First-principles data

With HSE06+D3, we obtain for CdIn2Te2Se2 (space group C2) a calculated minimum vertical gap between the valence and conduction bands of 1.58 eV, a calculated electronic band gap Eg with SOC included of 1.41 eV, a mass density of 5.85 g/cc and a signed distance to the hull of all other phases (positive above) of 11 meV/atom.

Calculations on the (111) surface of Pb4Sn11WTe16 (space group I4/mmm) with r2SCAN+rVV10 yield a specific surface energy of 0.38 J/m².

Calculations on Ge3Te4 (space group R-3m) with r2SCAN+D4 yield a sliding energy barrier of 1.42 meV Å⁻².

Calculations on CaSc2O4 (space group Pnma) with r²SCAN yield a modulus of rigidity (G) of 92 GPa and a Young's modulus of 231 GPa.

With PBEsol, we obtain for Mg2HfIr5B2 (space group P4/mbm) a mass density of 14.64 g/cc and a density of states at the Fermi level of 0.22 per eV per atom.

Calculations on a (021) slab of Fe2Co (space group Cmcm) with r²SCAN yield a specific surface energy of 2.85 J/m².

With PBEsol, we obtain for a (210) slab of MgAlSi (space group Pnma) a vacuum work function of 4.16 eV.

Calculations on Rb2InGe4As7 (space group Cm) with r²SCAN yield an enthalpy of formation of -0.27 eV/atom.

Calculations on Hg2SiO4 (space group Pnma) with r²SCAN yield a compression modulus of 70 GPa.

With HSE06, we obtain for YAsTe (space group Pnma) a calculated minimum vertical gap between the valence and conduction bands of 0.60 eV.

With r²SCAN, we obtain for SmRh3B (space group Pm-3m) a volume per atom of 14.9 Å³/atom. In the lab, SmRh3B (Pm-3m) shows a volume of 14.76 Å³/atom (diffraction).

Calculations on chalcopyrite MgSiP2 (space group I-42d) with NEVPT2 yield a Co²⁺ ⁴A_2 → ⁴T_1(F) transition energy of 0.92 eV and a Co²⁺ ⁴A_2 → ⁴T_1(P) transition energy of 2.42 eV.